Simulation summary

[DFT-r2SCAN] Mn2RuSi (F-43m): E_form = -0.37 eV per atom
[the study of adsorption in HSE06 (starting from r2SCAN+rVV10's structures)] Cu2CdSnSe2S2 (C2), (100) surface: adsorption energy E_ads of O at the HSE06 level = 2.63 eV, adsorption energy E_ads of S at the HSE06 level = 1.30 eV, oxygen adsorption energy minus sulfur adsorption energy with the HSE06 hybrid functional = 1.332 eV
[DFT-r2SCAN] corundum-type Mg4Ta2O9, (0001) surface: surface formation energy = 1.23 J/m^2
[DFT-r2SCAN] RhSi2O(PO4)3 (P321): average volume per atom = 13.2 Å3/atom
[r2SCAN+rVV10] ordered WTe0.5S1.5 (Imm2): theoretical E_g = 0.41 eV
[DFT-r2SCAN] Mg6Ag3Cd (P21/m): net spin moment = 0.00 μB per atom
[DFT-r2SCAN] ThRhSi3 (I4mm): average volume per atom = 17.6 Å3/atom
[DFT-PBEsol] VCrGeC (P-3m1): average volume per atom = 11.2 Å3/atom
[r2SCAN+rVV10] Hf3C2 (C2/m): bulk modulus = 184 GPa
[DD-RSH-CAM with spin-orbit coupling] ordered AgAlSe1.5S0.5 (C2): theoretical energy by which the lowest direct gap exceeds the band gap with the DD-RSH-CAM functional = 0.00 eV
[r2SCAN+rVV10] KNaSe (Pnma), (011) surface: surface formation energy = 0.46 J/m^2
[the study of adsorption in HSE06 (starting from r2SCAN+rVV10's structures)] SrGaAlTe4 (P4/nbm), (100) surface: adsorption energy E_ads of H at the HSE06 level = 1.49 eV
[DFT-r2SCAN] TaRhGe (Pnma), (012) surface: surface formation energy = 2.18 J/m^2
[DFT-r2SCAN] Mo16Ni31Sb (Fmm2): net spin moment = 0.00 μB per atom
[DFT-HSE06] Sn2OF5 (C2/m): average volume per atom = 14.6 Å3/atom; vs experiment: volume = 14.19 Å³/atom (293 K, diffraction)
[DFT-r2SCAN] EuZn2Sb2 (P-3m1), (10-12) surface (remark: on (10−12), N next to Zn, H to Sb): r2SCAN energy of NH3 fragments coadsorbed on neighboring sites = -0.33 eV
[DFT-r2SCAN] Cu3Au-type PdCu3, (221) surface: work function Φ = 4.61 eV
[DFT-HSE06] Y27GeN26 (Fm-3m): E_form = -1.70 eV per atom
[DFT-HSE06] Mn16PtCr7O32 (P-1): average volume per atom = 11.0 Å3/atom
[NEVPT2] Mg2ZnSe2S (Cmc21): Co(II) ⁴T1(F) d–d band energy = 0.814 eV, Co²⁺ ⁴T_1(P) band position = 2.34 eV
[r2SCAN+rVV10] Rb2InGe4As7 (Pmn21): average volume per atom = 27.8 Å3/atom
[DFT-r2SCAN] IrZn (P-6m2): rigidity modulus = 110 GPa, E-modulus = 285 GPa
[PET-MAD, on structures that it relaxed and DFT didn't] Ti2TaMo2 (R-3m), (11-20) surface (remark: on (11−20), with the saddle 0.53 eV below the gas): dissociative adsorption barrier of gas-phase H2O (MLIP, on MLIP-relaxed structures) = 0.00 eV
[r2SCAN+rVV10] AgHg2AlS4 (I-42m): minimum CB to CB+1 separation ΔE_min around the CBM = 2.70 eV, electron effective mass in the lightest direction = 0.15 m_0, largest principal value of the conduction-band effective mass tensor = 0.15 m_0, absolute CBM offset between spin channels = 0.00 eV, splitting between the lowest and next conduction bands at the conduction band minimum = 2.78 eV, smallest separation ΔE_min to the next band for near-edge hole states = 0.09 eV